Q: What does HISS give for monoclinic As7BiF48N8S16 (No. 12)?
A: The calculated HISS band gap is 3.08 eV.

Q: What does HISS give for tetragonal AgAlCd2O4 (No. 121)?
A: The calculated HISS band gap is 2.19 eV and the calculated excess of the smallest direct bandgap over the fundamental bandgap at the HISS level is 0.44 eV.

Task: estimate the HISS result for tetragonal BaN2Ti (No. 129).
Answer: calculated HISS band gap 2.32 eV and calculated excess of the smallest direct bandgap over the fundamental bandgap at the HISS level 0.29 eV

Q: What does HISS give for chalcopyrite silver aluminium telluride?
A: The calculated HISS band gap is 2.46 eV and the calculated excess of the smallest direct bandgap over the fundamental bandgap at the HISS level is 0.00 eV.
In experiments on it, the band gap is 2.3 eV.

Task: estimate the HISS result for tetragonal Ga2GeSe (No. 122).
Answer: calculated HISS band gap 1.53 eV and calculated excess of the smallest direct bandgap over the fundamental bandgap at the HISS level 0.00 eV

Task: estimate the HISS result for rhombohedral PtSi64 (No. 166).
Answer: calculated HISS band gap 1.05 eV

Q: What does HISS give for cubic In4S4Si (No. 205)?
A: The calculated HISS band gap is 2.78 eV and the calculated excess of the smallest direct bandgap over the fundamental bandgap at the HISS level is 0.00 eV.

Task: estimate the HISS result for orthorhombic SrV2O6 (strontium metavanadate) (No. 62).
Answer: calculated HISS band gap 5.04 eV and calculated excess of the smallest direct bandgap over the fundamental bandgap at the HISS level 0.03 eV

Task: estimate the HISS result for TlSmS2 (R-3m) (remark: 4f levels left out).
Answer: calculated HISS band gap 2.55 eV and calculated excess of the smallest direct bandgap over the fundamental bandgap at the HISS level 0.87 eV

Task: estimate the HISS result for GdAlO3 perovskite (Pnma).
Answer: calculated HISS band gap 7.69 eV and calculated excess of the smallest direct bandgap over the fundamental bandgap at the HISS level 0.00 eV
Experiment gives it an optical gap of 7.08 eV (host exciton energy).

Task: estimate the HISS result for tetragonal BeCd4Se5 (No. 82).
Answer: calculated HISS band gap 2.36 eV and calculated excess of the smallest direct bandgap over the fundamental bandgap at the HISS level 0.00 eV